Simulation summary

When MgBr2 [P-3m1] is calculated with revPBE+D3, the lattice parameter a is 3.805 Å and the cell parameter along the c axis is 6.193 Å. As measured, MgBr2 (P-3m1) has a = 3.818, c = 6.202 Å (hexagonal).
We ran vdW-DF-cx on Sn2ZnK2Se6 [P4/ncc] and found that its lattice parameter a is 8.138 Å and its cell parameter along the c axis is 19.549 Å. As measured, Sn2ZnK2Se6 (P4/ncc) has a = 8.151, c = 19.57 Å (293 K, diffraction).
We ran r²SCAN+D4 on dreyerite (VBiO4) and found that its lattice parameter a is 7.279 Å and its cell parameter along the c axis is 6.435 Å. Experimentally, it has a = 7.3, c = 6.457 Å (zircon).
We ran rev-vdW-DF2 on alpha-Al2O3 [R-3c] and found that its lattice parameter a is 4.792 Å and its cell parameter along the c axis is 13.059 Å. In experiments on it, a = 4.759 Å (α (corundum)).
We ran r²SCAN0 on BSb [F-43m] and found that its lattice parameter a is 5.216 Å.
When BiO4I [Pca2_1] is calculated with HSEsol, the lattice parameter a is 5.575 Å, the b lattice parameter is 11.007 Å and the cell parameter along the c axis is 5.660 Å. Experimentally, it has a = 5.658, b = 11.039, c = 5.748 Å (296 K, diffraction, on the paper's own axes).
We ran B3LYP on SiS2-type BeBr2 (remark: it relaxed far from the starting structure) and found that its lattice parameter a is 9.655 Å, its b lattice parameter is 17.623 Å and its cell parameter along the c axis is 5.656 Å. As measured, it has a = 5.569, b = 10.405, c = 5.543 Å (diffraction, on the paper's own axes).
When Te-I is calculated with DFT (r2SCAN), the lattice parameter a is 4.622 Å and the cell parameter along the c axis is 5.906 Å. In experiments on it, a = 4.457, c = 5.929 Å (selenium type, hexagonal).
When In2Zn3S6 [P3m1] is calculated with hybrid DFT (HSE06), the lattice parameter a is 3.896 Å and the cell parameter along the c axis is 18.216 Å. As measured, In2Zn3S6 (P3m1) has a = 3.87, c = 18.9 Å (X-ray diffraction).
When EuK2GeSe5 [P2_1/c] is calculated with B3LYP, the lattice parameter a is 12.177 Å, the b lattice parameter is 10.349 Å, the cell parameter along the c axis is 9.170 Å and the angle between the a and c axes is 90.92 degrees.
When HgSb4S8 [C2/c] is calculated with rVV10, the lattice parameter a is 21.777 Å, the b lattice parameter is 4.006 Å, the cell parameter along the c axis is 30.891 Å and the angle between the a and c axes is 104.96 degrees.
We ran DFT-LDA on tetragonal TlS [I4/mcm] and found that its lattice parameter a is 7.573 Å and its cell parameter along the c axis is 6.729 Å. Experiment gives it a = 7.79, c = 6.8 Å (TlSe type (B37), tetragonal, X-ray diffraction).
When antifluorite K2S is calculated with revPBE+D3, the lattice parameter a is 7.361 Å. When it is measured, a = 7.406 Å (anti-fluorite, 298 K).
We ran r²SCAN+D3 on HgCs2Se2 [Pbam] and found that its lattice parameter a is 8.250 Å, its b lattice parameter is 10.335 Å and its cell parameter along the c axis is 4.750 Å. Experiment gives HgCs2Se2 (Pbam) a = 8.185, b = 10.33, c = 4.711 Å (100 K, diffraction, on the paper's own axes).
We ran revPBE+D3 on Cu2NiSn [Fm-3m] and found that its lattice parameter a is 5.943 Å. As measured, it has a = 5.958 Å (Cu2MnAl type).
When SnZnLi2Se4 [Pc] is calculated with DFT (PBEsol), the lattice parameter a is 6.682 Å, the b lattice parameter is 7.020 Å, the cell parameter along the c axis is 10.666 Å and the angle between the a and c axes is 128.73 degrees. In the lab, SnZnLi2Se4 (Pc) shows a = 6.685, b = 7.03 Å (single crystal, 296 K, single-crystal X-ray diffraction, on the paper's own axes).
When Li3N [P6/mmm] is calculated with rev-vdW-DF2, the lattice parameter a is 3.623 Å and the cell parameter along the c axis is 3.859 Å. Measurements on it find a = 3.658 Å (hexagonal).
We ran DFT (r2SCAN) on alpha-alane (AlH3) and found that its lattice parameter a is 4.434 Å and its cell parameter along the c axis is 11.761 Å. As measured, it has a = 4.449, c = 11.804 Å (powder).
When PbVO5SeF [Pbca] is calculated with r²SCAN+D4, the lattice parameter a is 8.134 Å, the b lattice parameter is 12.936 Å and the cell parameter along the c axis is 9.824 Å. When it is measured, a = 8.147, b = 13.026, c = 9.812 Å (293 K, diffraction, on the paper's own axes).
When anti-ReO3 Cu3N is calculated with r²SCAN-L, the lattice parameter a is 3.809 Å. As measured, it has a = 3.807 Å (ReO3 type).
We ran r²SCAN+rVV10 on L12 AlZr3 and found that its lattice parameter a is 4.364 Å. When it is measured, a = 4.373 Å (L1_2).
We ran hybrid DFT (HSE06) on CrSi [P213] and found that its lattice parameter a is 4.661 Å. Experimentally, it has a = 4.629 Å (cubic B20, X-ray diffraction).
We ran r²SCAN+rVV10 on rock salt CaTe [Fm-3m] and found that its lattice parameter a is 6.348 Å. Experimentally, CaTe (Fm-3m) has a = 6.345 Å (rocksalt).
When hcp Cd is calculated with r²SCAN+D3, the lattice parameter a is 2.948 Å and the cell parameter along the c axis is 5.666 Å. When it is measured, a = 2.979, c = 5.618 Å (HCP).